Benchmark for C6H12N2O7Te (P-1)

Volume: calculated: r2SCAN+rVV10 8.95 Å³/atom | lab: 9.31 Å³/atom (120 K, diffraction)